Simulation summary

With LDA, we obtain for Sb at the S position (site 1 of 6) in CdZn7S6Se2 [Cm] (1 in 12) (remark: doubtful) a calculated largest gap near EF of 0.635 eV.
With HSEsol, we obtain for Sr substituting for W in wolframite-type MgWO4 [P2/c] (1 in 8) a calculated largest gap near EF of 2.523 eV, a calculated E_gap (HOMO-LUMO) of 2.523 eV, a total spin moment per cell of 4 μ_B and a maximum atom-resolved spin moment of 0.843 μ_B. As measured, MgWO4 (P2/c) has an optical gap of 4.17 eV (at an unstated temperature, by ultraviolet–visible spectroscopy, on a sample made by solid-state reaction).
With MGGAC, we obtain for Ir at the Se position (site 1 of 2) in gamma-GaSe [R3m] (1 in 14) a calculated largest gap near EF of 1.653 eV and a calculated E_gap (HOMO-LUMO) of 0.000 eV. In the lab, undoped GaSe (R3m) shows a band gap of 2.1 eV (Photoluminescence).
Calculations on In2HfSiO7 [Cm] with r²SCAN+rVV10 yield a calculated largest gap near EF of 3.316 eV and a calculated E_gap (HOMO-LUMO) of 3.316 eV.
With PBE0, we obtain for Au at the Sn position in Ruddlesden-Popper Ba2SnO4 (1 in 5) (remark: doubtful) a calculated largest gap near EF of 2.185 eV.
With r²SCANh, we obtain for Te at the S position in MgCu2SiSSe3 [Cm] (1 in 4) a calculated largest gap near EF of 1.871 eV and a calculated E_gap (HOMO-LUMO) of 1.871 eV.
Calculations on ilmenite-type ZnSiO3 with mBJ yield a calculated largest gap near EF of 5.982 eV and a calculated E_gap (HOMO-LUMO) of 5.982 eV.
Calculations on the cesium rubidium lanthanum oxide CsRbLa2O4 [P-6m2] with HSE06 yield a calculated largest gap near EF of 4.386 eV and a calculated E_gap (HOMO-LUMO) of 4.386 eV.
With r²SCAN, we obtain for MgCd3SeTe3 [Amm2] a calculated largest gap near EF of 1.183 eV and a calculated E_gap (HOMO-LUMO) of 1.183 eV.
Calculations on Ir at the Os position (site 1 of 2) in osmium silicide OsSi2 [Cmce] (1 in 16) with TASK yield a calculated largest gap near EF of 1.502 eV and a calculated E_gap (HOMO-LUMO) of 0.000 eV. In experiments on undoped OsSi2 (Cmce), the band gap is 1.4 eV (approximate, from intrinsic conduction, high-temperature resistivity).
With DD-RSH-CAM, we obtain for Ga at the In position in potassium indium phosphide K3InP2 [Ibam] (25% Ga) (remark: doubtful: differences from other cells or methods may come from unequal k-meshes, smearings or other settings) a calculated largest gap near EF of 1.833 eV and a calculated E_gap (HOMO-LUMO) of 1.833 eV.
Calculations on a neutral Te-site vacancy in Ag2ZnSiTe4 [I-42m] (32-atom cell) with DD-r²SCANH yield a calculated largest gap near EF of 0.872 eV and a calculated E_gap (HOMO-LUMO) of 0.872 eV.